formula & space group & system & measured & method & result \\
\hline
spinel CuAl5S8 & - & - & - & phonons at Γ and the response to a field (r2SCAN) & static dielectric constant used in AMSET 10.6; effective polar optical phonon energy 56 meV \\
AgCuCdGeSe4 & I-4 & - & - & DFT-r2SCAN & shear modulus 19 GPa; elastic modulus (E) 51 GPa \\
(310) Co1 Mn8 surface & I4/mmm, tetragonal & - & - & DFT-r2SCAN & surface energy per unit area 1.81 J/m^2 \\
Ce4 Ge5 Si2 & Cm, monoclinic & - & - & DFT-r2SCAN & volume 23.0 A^3/atom \\
S2 Sb2 Te1 & R-3m, rhombohedral & - & - & phonons at Γ and the response to a field (r2SCAN+rVV10) & effective polar optical phonon energy 26 meV \\
(210) Cd3 Mg1 Te4 surface & P-43m, cubic & - & - & r2SCAN+rVV10 & surface energy per unit area 0.46 J/m^2 \\
MgV3O8 & P21/c & - & - & r2SCAN+U & incompressibility 104 GPa \\
orthorhombic InS & - & - & - & r2SCAN+rVV10 with independent particles and HSE06's gap & difference in optical absorption threshold between polarizations 0.33 eV; independent-particle electronic dielectric constant 8.14; maximum theoretical power conversion efficiency (PCE) of a solar absorber layer 500 nm thick 9.7 %; linear absorption coefficient at a wavelength of 589 nm 0.00 per μm \\
RbAlF4 & Pmmn & temperature: 300 & - & DFT-HSE06 & κL along the highest-κL direction (BTE, HSE06, 300 K) 3.80 W m-1 K-1; orientation-averaged phonon thermal conductivity at 300 K excluding phonon-isotope scattering (BTE with the HSE06 hybrid functional) 2.79 W m-1 K-1; relative contribution of four-phonon processes to the scattering of heat-carrying modes at 300 K, from the Boltzmann transport equation with HSE06 19.5 %; Λ50 at 300 K (phonon BTE, HSE06) 2.1 nm; BTE-calculated a-axis lattice thermal conductivity κL at T = 300 K at the HSE06 level 3.74 W m-1 K-1; lattice contribution to the thermal conductivity along b at 300 K (Boltzmann transport, HSE06 hybrid functional) 3.80 W m-1 K-1 \\
Mg1 P4 & P21/c, monoclinic & - & - & DFT-r2SCAN & ΔEf -0.40 eV atom⁻¹ \\
A15 Mo3Ge & Pm-3n, cubic & - & - & r2SCAN, from the Fermi surface & direction-averaged plasma frequency 5.77 eV \\
La3 Si2 Zn1 & Cmcm, orthorhombic & - & - & r2SCAN+rVV10 & ΔEf -0.69 eV atom⁻¹ \\
wurtzite AlSb & - & - & - & a fit to the RPA's screening (on r2SCAN's bands) & screening wave vector 1.13 Å⁻¹ \\
Ca1 O5 Te2 & P21/c, monoclinic & - & volume = 16.87 Å³/atom (293 K, diffraction) & DFT-r2SCAN & volume 17.1 A^3/atom \\
maslovite (BiPtTe) & - & - & - & r2SCAN+rVV10 & shear modulus 39 GPa; elastic modulus (E) 104 GPa \\
YInTe3 & R3m & - & - & r2SCAN+rVV10, averaged at 300 K & average effective mass of holes 0.49 m_0 \\